FeO (I-4m2), at 3 gigapascals
functional: DFT (LDA)
remark: doubtful
lattice constant a: 3.079 Å
cell length c: 4.195 Å
mass density: 6.000 g cm⁻³
mean distance to the closest neighbouring atom: 1.863 Å
minimum first-shell coordination distance d_min of Fe: 1.863 Å
longest Fe bond length in the first coordination shell: 1.863 Å
measured: FeO (Fm-3m) at ambient pressure: density 5.86 g/cm³ (298 K)

Al2PAs (R3m), uniaxially strained by +3% along [0001]
functional: DFT-r2SCAN
computed direct band gap: 2.590 eV

AlGa2ScO6 (R-3), R-3 chemical order, 100% hetero-pairs
functional: DFT-PBE
mean atomic volume: 10.2 Å^3/atom

AlGa3As4 (Pmm2)
functional: DFT-PBE
remark: doubtful
mass density: 4.656 g cm⁻³

Sn4Ag3Pd (P2/m)
functional: DFT-PBEsol
mean atomic volume: 21.6 Å^3/atom

Ti2MoRu3Si3 (Amm2)
functional: BLYP
mean atomic volume: 15.1 Å^3/atom

α-Si3N4 (P31c), +3% shear strain between [1-100] and [0001]
functional: DFT-PBE
computed direct band gap: 4.644 eV
measured: unstrained Si3N4 (P31c): optical gap 5.6 eV (powder, diffuse reflectance edge)

WSTe (R3m), at 2 gigapascals
functional: PBE0
computed direct band gap: 2.616 eV

Zn2CdMgO4 (Pm)
functional: PET-OMat-S (machine-learned potential)
mean atomic volume: 13.4 Å^3/atom

InBSb2 (R3m), at 4.5 gigapascals
functional: PET-OMAD-S (machine-learned potential)
mean atomic volume: 23.2 Å^3/atom

VHfO4 (P-421m), (001)-plane biaxial strain: -1%
functional: DFT-PBEsol
magnetic moment per atom: 0.17 Bohr magnetons per atom

AgCrTe2 (R3m), +2% biaxial strain in the (0001) plane
functional: revPBE+U
maximum local spin moment: 3.674 μ_B